DFT results

HSE06 predicts that a 2D sheet of Bi<sub>2</sub>Sb<sub>2</sub>SeTe<sub>5</sub> (No. 12) (2 layers) has an ionization potential of 4.99 eV. optB86b-vdW predicts that tellurium incorporated on the arsenic sublattice (Te<sub>As</sub>) in Tl<sub>3</sub>AsS<sub>3</sub> (No. 160) (1 in 4) (remark: doubtful: it includes the strain energy of another functional's geometry) has a substitution energy of 1.21 eV. Measurements on HfNBr (R-3m) find a = 3.61, c = 29.294 Å (single crystal, single-crystal X-ray diffraction). PBE+D3(BJ) gives beta-hafnium nitride bromide a lattice constant a of 3.599 Å, a lattice constant c of 29.23 Å, a density of 8.277 g/cm³, a mean distance to the nearest neighbour of 2.370 Å and a mean spacing of the layers of 9.745 Å. PBEsol gives the (11-20) surface of AgCuCl2 (P3m1) (7.9 Å film) (remark: doubtful: it includes the strain energy of another functional's geometry) a surface energy of 0.05 J/m². SCAN predicts that a neutral germanium-on-silicon antisite (Ge<sub>Si</sub>) in Ru<sub>4</sub>Ge<sub>3</sub>Si (No. 146) (32-atom cell, from the pure elements) (remark: doubtful: it includes the strain energy of another functional's geometry) has a defect formation energy of 0.55 eV. Experimentally, Si3N4 (phase not stated) has a mean surface energy of 1.8 J/m² (powder, clean, not oxidised). WC predicts that the (0001) face of β-silicon nitride (5.8 Å film) has a surface energy of 2.90 J/m². r²SCAN predicts that the (100) face of FeCoNi (No. 12) (17.8 Å film) has a theoretical band gap of 0.00 eV. PET-OMat-S (machine-learned potential) gives CuPt-ordered InGaP<sub>2</sub> (No. 160) a volume of 23.6 Å³ per atom. PBE predicts that the (10-10) face of FeBC (No. 186) (7.1 Å film) (remark: doubtful: the cells may differ in a second way, such as a distortion that only some of them made, so their differences needn't come from the stated change) has a work function of 4.17 eV. PBE predicts that MgSn2O3 (P21/m) has a lattice constant a of 6.449 Å, a lattice constant b of 3.985 Å, a lattice constant c of 8.885 Å, a density of 4.516 g/cm³, a mean distance to the nearest neighbour of 2.103 Å and a β of the conventional cell of 94.01 °. PBEsol predicts that a (100) film of TiSi (about 10 Å thick, with C for the outermost Si) has a density of states within about 0.2 eV of the Fermi level of 0.523 states/eV per atom. r²SCAN predicts that the (001) face of cubic V<sub>4</sub>GaS<sub>8</sub> (14.4 Å film) (remark: doubtful: it includes the strain energy of another functional's geometry) has a surface energy of 0.36 J/m². SevenNet-l3i5 (machine-learned potential) gives the (11-20) face of CoCu (No. 187) (6.1 Å film) a surface energy of 1.93 J/m². r²SCAN gives PtPdGeSi (Pm) a lattice constant a of 5.672 Å, a lattice constant b of 3.599 Å, a lattice constant c of 6.134 Å and a β of the conventional cell of 90.13 °. LDA gives the (110) face of RhAl<sub>3</sub> (No. 123) (4.0 Å film) a work function of 4.65 eV. PBEsol gives the (11-20) surface of Ga2AlSb3 (P3m1) (4.4 Å film) a theoretical smallest direct gap of 1.366 eV. Measurements on S (native sulfur, Fddd) find a band gap of 2.6 eV (approximate). HSE06@PBE gives sulfur (No. 5) a theoretical band gap of 2.74 eV. PBEsol gives the (11-20) surface of TiSnSe (P3m1) (8.4 Å film) a surface energy of 1.01 J/m². r²SCAN predicts that vanadium incorporated on the tantalum sublattice (site 1 of 5) in Ta<sub>5</sub>NbC<sub>3</sub> (No. 8) (20% V) has a density of states within about 0.4 eV of the Fermi level of 0.328 states/eV per atom. rSCAN gives NaLiBa<sub>2</sub>As<sub>2</sub> (No. 189) a theoretical widest gap near the Fermi level of 1.048 eV and a theoretical gap between filled and empty levels of 1.048 eV. revPBE+D3(BJ) predicts that a 2D sheet of InSbSeTe<sub>2</sub> (No. 160) (2 layers) has an electron affinity of 4.80 eV. rigid-ion Morse (force field) gives Ba<sub>2</sub>SrZrTi<sub>2</sub>O<sub>9</sub> (No. 164) a bulk modulus of 167 GPa. PBEsol gives the (100) surface of TaWN2 (Pmn21) (6.1 Å film) a density of states within about 0.2 eV of the Fermi level of 0.341 states/eV per atom. AM05 predicts that delafossite PdCoO<sub>2</sub> (No. 166) has a mean Fermi velocity of 5.070 10⁵ m/s. r²SCAN gives a 2D sheet of CdI2-type hafnium diselenide (1 layer) an ionization potential of 5.81 eV. PBE+D3(BJ) predicts that germanium diselenide (No. 164) has a volume of 22.2 Å³ per atom. PBEsol gives Ge3Si3N8 (Pm) a lattice constant a of 7.821 Å, a lattice constant b of 2.994 Å and a lattice constant c of 7.828 Å. LAK predicts that a 2D sheet of CdCl2-type cobalt(II) chloride (No. 166) (1 layer) has a net moment of 1.00 μB per atom. PBEsol gives Sb substituting for Si (next to 2 Mo, 6 Si, 3 Ti and 1 W) in Ti2WMoSi4 (Pmm2) (12.5% Sb) a density of states within about 0.4 eV of the Fermi level of 0.549 states/eV per atom. rigid-ion Morse (force field) gives Sr<sub>3</sub>ZrTi<sub>2</sub>O<sub>9</sub> (No. 164) a volume of 12.8 Å³ per atom. PBE predicts that Hg substituting for Ag in Na3AgO (R-3m) (1 in 7) (remark: doubtful: it includes the strain energy of another functional's geometry) has a substitution energy of -0.60 eV. PBE predicts that the (001) surface of monoclinic GaAlO3 (C2/m) (16.7 Å film) (remark: doubtful: it includes the strain energy of another functional's geometry) has a surface energy of 1.17 J/m².